corundum-type Mg₄Ta₂O₉ by DFT-r2SCAN => atomic volume 11 Å³ per atom [lab value: volume 10.82 Å³/atom (diffraction)]